Calculated properties

## ZnIn2GeN4 [Pna21]
r2SCAN meta-GGA results
volume: 13.3 Å^3/atom

## Ta4CuC3 [#194]
r2SCAN meta-GGA results
volume: 12.4 Å^3/atom

## K3NbTe4 [I-43m]
r2SCAN+rVV10 results
volume: 37.8 Å^3/atom

## La2SnO5 [#14]
r2SCAN+rVV10 results
volume: 13.7 Å^3/atom

## MnCo2Ir [Pmmm]
r2SCAN meta-GGA results
volume: 12.4 Å^3/atom

## Mn2AlO2F3 [Pca21]
r2SCAN+U results
volume: 11.5 Å^3/atom

## Sc2WNiOs4B2 [#127]
GGA-PBEsol results
volume: 13.0 Å^3/atom

## BaTiS3 [#62]
r2SCANh results
volume: 23.6 Å^3/atom
experiment: BaTiS3 (P63/mmc): volume = 22.92 Å³/atom (diffraction)

## MnSnS2 [#31]
r2SCAN+rVV10 results
volume: 23.1 Å^3/atom

## LiSiON [Pca21]
r2SCAN meta-GGA results
volume: 9.8 Å^3/atom

## YNiO3 [#14]
r2SCAN+U results
volume: 10.6 Å^3/atom

## KCr2OF5 [#123]
r2SCAN+U results
volume: 12.9 Å^3/atom

## Zn3Be2O5 [P21]
r2SCAN meta-GGA results
volume: 9.5 Å^3/atom

## HfWO4 [#31]
r2SCAN meta-GGA results
volume: 11.8 Å^3/atom

## Sr10Mg5WMo4O30 [#2]
r2SCAN meta-GGA results
volume: 12.3 Å^3/atom

## Cs4CuAlTe4 [I222]
r2SCAN meta-GGA results
volume: 42.9 Å^3/atom

## MnInO(AsO4) [#15]
r2SCAN+U+rVV10 results
volume: 13.0 Å^3/atom

## B2 CoBe
r2SCAN meta-GGA results
volume: 8.5 Å^3/atom
experiment: volume = 8.85 Å³/atom (diffraction)

## Ti3N [#136]
r2SCAN meta-GGA results
volume: 13.9 Å^3/atom

## Cs2InBi [#73]
r2SCAN meta-GGA results
volume: 48.7 Å^3/atom

## YAgTa2Te6 [#2]
r2SCAN+rVV10 results
volume: 28.4 Å^3/atom

## YGaO3 [#88], no spin
r2SCAN meta-GGA results
volume: 12.2 Å^3/atom

## Al4As2Se3 [#166]
r2SCAN+rVV10 results
volume: 22.3 Å^3/atom

## SrCaLu2O5 [#55]
r2SCAN meta-GGA results
volume: 14.2 Å^3/atom

## Ga2HfO3 [#139]
r2SCAN meta-GGA results
volume: 12.2 Å^3/atom

## CsCuFe2Se3S [#7]
r2SCAN meta-GGA results
volume: 29.0 Å^3/atom

## Mo3B2C [#65]
r2SCAN meta-GGA results
volume: 10.4 Å^3/atom

## InTa2N2 [#36]
r2SCAN meta-GGA results
volume: 14.2 Å^3/atom

## MnInO2(BO3) [P21/c]
r2SCAN+U results
volume: 10.0 Å^3/atom

## ScZrTa3C5 [#107]
r2SCAN meta-GGA results
volume: 11.7 Å^3/atom

## GaTi2SiN5 [#15]
r2SCAN meta-GGA results
volume: 10.5 Å^3/atom

## MnCoGe [#186]
r2SCAN meta-GGA results
volume: 12.8 Å^3/atom